First-principles data

Formula	Space group	Theory	Lattice constant a [Å]	Lattice constant c [Å]	Density [g/cm³]	Mean distance to the nearest neighbour [Å]	experimental value
thorium diarsenide	P4/nmm	r2SCAN meta-GGA	4.106	8.624	8.721	2.960	a = 4.086, c = 8.575 Å (diffraction)